| Crystal | Functional | Volume per atom [Å^3/atom] | experiment |
|---|---|---|---|
| AlB2-type yttrium disilicide | PBEsol | 18.6 | volume = 17.71 Å³/atom (diffraction) |